PET-OMAD-S+D3(BJ) (machine-learned potential) run on Zn₂NBr [P3m1] finished: elastic stiffness constant C44 = 1.41 GPa, Poisson's ratio (Hill) = 0.392
PET-OMAD-S (machine-learned potential) run on B₂NP [P4̄m2] finished: elastic stiffness constant C44 = 228.2 GPa
LAK run on Rh finished: elastic stiffness constant C44 = 180.8 GPa; vs lab value: C44 = 184.1 GPa (single crystal, 300 K)
MACE-MPA-0+D3(BJ) (machine-learned potential) run on Zn₄MgO₅ [R3m] finished: elastic stiffness constant C44 = 35.59 GPa, Poisson's ratio (Hill) = 0.361, vL (polycrystal) = 6.170 km/s, shear sound speed (polycrystalline) = 2.876 km/s, Debye temperature (elastic) = 419.8 K
DFT-PBEsol run on In2AlAsSb2 [I-4m2] finished: elastic stiffness constant C44 = 32.39 GPa, Poisson's ratio (Hill) = 0.286, Vickers hardness (empirical model) = 3.755 GPa, vL (polycrystal) = 3.999 km/s, shear sound speed (polycrystalline) = 2.188 km/s, Debye temperature (elastic) = 232.1 K
DFT-PBE run on rock-salt LaSe finished: elastic stiffness constant C44 = 12.81 GPa, Poisson's ratio (Hill) = 0.322, vL (polycrystal) = 4.149 km/s, shear sound speed (polycrystalline) = 2.128 km/s, Debye temperature (elastic) = 231.8 K; vs lab value: Debye temperature = 231 K (NaCl type, calorimetric, from specific heat at helium temperatures)
MACE-MPA-0 (machine-learned potential) run on SnPb₆AlZr₁₀ [P3̄1m] finished: elastic stiffness constant C44 = 56.41 GPa, Poisson's ratio (Hill) = 0.264, vL (polycrystal) = 4.513 km/s, shear sound speed (polycrystalline) = 2.555 km/s, Debye temperature (elastic) = 297.6 K
optB86b-vdW run on hexagonal-diamond Ge [P6₃/mmc] finished: elastic stiffness constant C44 = 32.97 GPa, Poisson's ratio (Hill) = 0.228, Vickers hardness (empirical model) = 6.148 GPa, vL (polycrystal) = 4.787 km/s, shear sound speed (polycrystalline) = 2.841 km/s, Debye temperature (elastic) = 325.1 K; vs lab value: Ge (Fd-3m): Poisson's ratio = 0.207 (isotropic average of measured elastic constants), Knoop hardness = 7.65 GPa, longitudinal speed of sound = 5.18 km/s (293 K), transverse speed of sound = 3.1 km/s (293 K); Ge (phase not stated): Debye temperature = 378 K (elastic-limit (low-temperature) value, semiconducting phase)
PET-OMat-S (machine-learned potential) run on InScZrC [P6̄m2] finished: elastic stiffness constant C44 = 44.95 GPa, Poisson's ratio (Hill) = 0.244, vL (polycrystal) = 5.239 km/s, shear sound speed (polycrystalline) = 3.049 km/s, Debye temperature (elastic) = 380.0 K
MACE-MPA-0 (machine-learned potential) run on PtIrMn₆ [P6̄m2] finished: elastic stiffness constant C44 = 65.55 GPa, Poisson's ratio (Hill) = 0.143, vL (polycrystal) = 4.333 km/s, shear sound speed (polycrystalline) = 2.795 km/s, Debye temperature (elastic) = 397.7 K
PET-MAD-S 1.6 (machine-learned potential) run on LiSb [P4/mmm] finished: elastic stiffness constant C44 = 6.95 GPa, Poisson's ratio (Hill) = 0.341, vL (polycrystal) = 3.514 km/s, shear sound speed (polycrystalline) = 1.727 km/s, Debye temperature (elastic) = 207.2 K
PET-OMat-S (machine-learned potential) run on SnMgSeTe [R3m] finished: elastic stiffness constant C44 = 19.83 GPa, Poisson's ratio (Hill) = 0.286, vL (polycrystal) = 3.550 km/s, shear sound speed (polycrystalline) = 1.944 km/s, Debye temperature (elastic) = 214.2 K